crystal; symmetry; case; functional; remark; result; experiment
BaRu2P2 (barium ruthenium phosphide); I4/mmm; lattice fixed to that of BaRu2As2; GGA-PBE; -; calculated band gap 0.00 eV; -
MnTe2 (manganese telluride); P63/mmc; -; rev-vdW-DF2; -; volume 25.0 Å³ per atom; MnTe2 (Pa-3): volume 27.89 Å³/atom (diffraction)
ZrMoN2; C2/m; +1.6% biaxial strain in the (001) plane, other dimensions held; DFT-LDA; doubtful: the average over energy may be far from the value at the Fermi level itself, and can even change the other way; density of states within about 0.4 eV of the Fermi level 0.395 states/eV per atom; -
CsKSn2Br6; P4/mmm; -; SevenNet-l3i5 (machine-learned potential); -; volume 40.3 Å³ per atom; -
SrSe (strontium selenide); Fm-3m; lattice fixed to that of SrS; PBE+D3(BJ); without LO-TO splitting; top optical phonon 170 cm⁻¹; unstrained SrSe (Fm-3m): zone-centre TO phonon 141 cm⁻¹
cubic perovskite RbZnF3; -; -; GGA-PBEsol; -; "shear modulus (Hill average) 37.79 GPa; Young's modulus (Hill average) 97.77 GPa; elastic constant C11 127.2 GPa; elastic constant C12 54.76 GPa; elastic constant C44 38.86 GPa; highest zone-centre vibration of the computed cell 483.0 cm⁻¹"; -
BaMoS3 (barium molybdenum sulfide); P63/mmc; +1.6% equibiaxial strain in (11-20), other strain components zero; GGA-PBEsol; -; "density of states within about 0.2 eV of the Fermi level 0.405 states/eV per atom; spin polarisation near the Fermi level 64.41 %; largest spin moment on one atom 1.041 μB; energy relative to the unstrained cell 4.462 meV/atom; mean in-plane stress, positive in tension 2.140 GPa"; -
HgSnNAs; R3m; -; PET-OMAD-S (machine-learned potential); -; volume 21.2 Å³ per atom; -
WMoS4 (tungsten molybdenum sulfide); P-6m2; +2.4% biaxial strain parallel to (0001); GFN1-xTB (tight binding); doubtful: it relaxed to a cell whose proportions differ from the given one's by over 8%; calculated band gap 0.49 eV; unstrained WMoS4 (alloy, P63/mmc): band gap 1.4 eV (photoluminescence at ambient conditions)
CuPb4Se4S4; R3m; -1.2% biaxial strain parallel to (0001); PET-MAD-S 1.6 (machine-learned potential); -; volume 26.2 Å³ per atom; -
TmSb; Fm-3m; -; GGA-PBEsol; -; calculated band gap 0.00 eV; -
PdTe2 (palladium telluride); P-3m1; pressure: 3 GPa; rSCAN; -; density of states within about 0.2 eV of the Fermi level 0.475 states/eV per atom; -
NaCoV2O6; C2/m; -; PBE+U; -; volume 12.7 Å³ per atom; -
D03 Fe3Ga; -; pressure: 5 GPa; DFT-LDA; -; "density of states within about 0.2 eV of the Fermi level 0.834 states/eV per atom; mean Fermi velocity 2.470 10⁵ m/s; spin polarisation near the Fermi level -33.81 %; largest spin moment on one atom 2.354 μB"; Fe3Ga (Fm-3m) at ambient pressure: ordered moment 1.5 μB (for Fe, 298 K, site A)
RbO3Cl; R3m; lattice fixed to that of RbO3Br; GGA-PBE; -; "mean distance to the nearest neighbour 1.834 Å; mean distance from the Cl site to its 3 nearest neighbours 1.511 Å"; -
Pd2TeSeS2; Pc; -; GGA-PBEsol; doubtful: it relaxed to a cell whose proportions differ from the given one's by over 8%; calculated band gap 0.00 eV; -
Pb8Cd2S5Te5; Cm; ε_[100] = +2%, uniaxial; GGA-PBE; -; "lattice constant a 32.46 Å; lattice constant b 4.387 Å; lattice constant c 9.056 Å; density 7.032 g/cm³; mean distance to the nearest neighbour 2.867 Å; shortest distance from Cd to its first shell of neighbours 2.613 Å"; -
2H-AlN; -; -; PET-MAD-S 1.6+D3(BJ) (machine-learned potential); -; bulk modulus 199 GPa; bulk modulus 210 GPa (wurtzite, 300 K, adiabatic, derived from single-crystal stiffnesses)
Cs2AgBiIBr5; I4mm; -; GGA-PBE; -; calculated band gap 1.14 eV; -
In4TeSeS2; P3m1; -; PBE+D3(BJ); -; "shear modulus (Hill average) 15.51 GPa; Young's modulus (Hill average) 39.56 GPa; elastic constant C11 64.68 GPa; elastic constant C12 21.48 GPa; elastic constant C13 15.12 GPa"; -
WMoS3Se; Cm; -; GGA-PBE; -; calculated smallest direct gap 1.491 eV; -
Hf3ZrC3As; Pmmm; -; rSCAN; -; density of states within about 0.2 eV of the Fermi level 0.207 states/eV per atom; -
K3Sb (potassium antimonide); Fm-3m; pressure: 2 GPa; DFT-LDA; -; hole mass (harmonic mean over directions) 0.795 m_e; -
Cu2O (copper oxide); Pn-3m; -; DFT-LDA; -; mean electron mass 0.96 electron masses; electron mass 0.99 m_e (cuprite, polaron mass, uncorrected)